DFT results

1. ordered W0.5Mo0.5O3 (Pmc21), nanosheet, 2 layers: RPBE (remark: doubtful) ionization potential (IP) 8.64 eV
2. HfSeTe, neutral tellurium vacancy (V_Te) in a sheet, under +4.8% of biaxial strain in its plane, 36-atom cell, from the pure elements: PBE defect formation energy 2.17 eV
3. lonsdaleite Si, (11-20) surface plane, 3.8 Å film, hydrogen-capped: HSE06 computed minimum vertical band gap 4.006 eV [expt.: bulk Si (Fd-3m): smallest direct gap 3.4 eV (300 K)]
4. Y3BiSe4 (Pm-3m): MACE-MPA-0 (machine-learned potential) ΔEf -1.31 eV per atom
5. Au, slab cut parallel to the (111) plane, about 12 Å thick, with Ag for the outermost Au: vdW-DF-cx computed band-gap energy 0.00 eV
6. LaCu2Si2 (I4/mmm), silicon-site germanium (Ge_Si), 1 in 10: r2SCAN mean density of states in a window of roughly ±0.4 eV centred on EF 0.271 states/eV per atom
7. SnPtS2Se2 (Pm), nanosheet, 2 layers: PBE+D3(BJ) (remark: doubtful) ionization potential (IP) 5.24 eV
8. Ta4Zn5 (I4/mmm): PBE mean density of states in a window of roughly ±0.4 eV centred on EF 0.491 states/eV per atom
9. Th2Cu (I4/mcm): r2SCAN atomic volume 25.5 Å^3/atom [expt.: volume 26.00 Å³/atom (diffraction)]
10. rock salt MgO, (001) surface plane, 16.8 Å film: HSE06 computed minimum vertical band gap 5.028 eV [expt.: bulk MgO (Fm-3m): band gap 7.7 eV (direct, optical)]
11. Ti2HfCN2 (P3m1), hafnium-site tungsten (W_Hf), 1 in 4: PBE unit-cell edge length a 3.095 Å, lattice parameter c 7.535 Å, mean dopant–neighbour distance over the 6 closest atoms 2.207 Å, atomic volume change ΔΩ/Ω0 -1.436 %
12. Si5GeAs3P3, sheet: PBE0@PBE ionization potential (IP) 6.30 eV
13. ordered As2S1.5Se1.5 (Cm), nanosheet, 2 layers: PBEsol+D3(BJ) (remark: doubtful) ionization potential (IP) 5.34 eV
14. Cd2GeSiO6 (R3), silicon-site bismuth (Bi_Si), 1 in 4: r2SCAN unit-cell edge length a 5.113 Å, lattice parameter c 15.07 Å, mean dopant–neighbour distance over the 6 closest atoms 2.193 Å, atomic volume change ΔΩ/Ω0 5.023 %
15. NaGaH4 (Cmcm), sodium-site magnesium (Mg_Na), 1 in 6: PBEsol computed maximum bandgap in the neighbourhood of the Fermi energy 3.202 eV, computed HOMO-LUMO energy gap ΔEHL 0.000 eV
16. SrCuP (P63/mmc), copper-site cadmium (Cd_Cu), 25% Cd: r2SCAN mean density of states in a window of roughly ±0.4 eV centred on EF 0.229 states/eV per atom
17. Al2O3, (0001) film, about 11 Å thick: HSE06@PBE computed band-gap energy 6.57 eV
18. AgCuBr2 (R3m), (11-20) surface plane, 6.3 Å film: PBE electron affinity χ 3.89 eV
19. 2H-WSe2 (P63/mmc), tungsten-site bismuth (Bi_W), 1 in 8: HSE06 (remark: doubtful) cell spin magnetic moment 1 Bohr magnetons
20. SbI3Cl2F6 (P-1): LDA (remark: doubtful) harmonic average of the effective mass of holes over crystal directions 4.205 m_e
21. ordered Ga0.2Al0.8P (I-4): PBEsol harmonic average of the effective mass of holes over crystal directions 0.309 m_e
22. ordered Cd0.5Hg0.5Se (P3m1): PBEsol ΔEf -0.37 eV per atom
23. cristobalite-type boron orthophosphate, Zn on the B site, 20% Zn: r2SCAN unit-cell edge length a 4.515 Å, lattice parameter c 6.743 Å, mean dopant–neighbour distance over the 4 closest atoms 1.872 Å, atomic volume change ΔΩ/Ω0 8.780 %
24. rock-salt InN (Fm-3m), (001) surface, 9.3 Å film: PBEsol mean distance to the closest neighbouring atom 2.305 Å, extent of the slab's atomic coordinates along the surface normal 6.948 Å, shortest interatomic distance 2.301 Å
25. Hg2ZnS2Se (P3m1), (11-20) surface plane, 6.2 Å film: PBE mean distance to the closest neighbouring atom 2.448 Å, extent of the slab's atomic coordinates along the surface normal 4.794 Å, shortest interatomic distance 2.310 Å
26. pyrite-type PtSb2, neutral antimony-on-platinum antisite (Sb_Pt), 24-atom cell: PBE mean density of states in a window of roughly ±0.4 eV centred on EF 0.279 states/eV per atom
27. CuAu-ordered In0.5Ga0.5Sb, gallium-site ruthenium (Ru_Ga), 1 in 8: PBE (remark: doubtful: the moment doesn't fit the electron count, so bands are partly filled on this k-mesh) cell spin magnetic moment 0.749 Bohr magnetons, maximum site-projected spin moment 0.353 Bohr magnetons
28. Pt (Fm-3m): LDA (remark: doubtful) mean density of states in a window of roughly ±0.4 eV centred on EF 1.560 states/eV per atom
29. ordered Ta0.5Nb0.5N (P-6m2): PBEsol mean density of states in a window of roughly ±0.4 eV centred on EF 0.094 states/eV per atom
30. MnCoPtNi (Pmm2): PBEsol net magnetic moment μ 1.50 μ_B/atom
31. LaSO (Cmce), (110) surface plane, 5.4 Å film: r2SCAN ionization potential (IP) 4.18 eV
32. LaCuOS (P4/nmm): RPBE (remark: doubtful: it includes the strain energy of another functional's geometry) ΔEf -1.95 eV per atom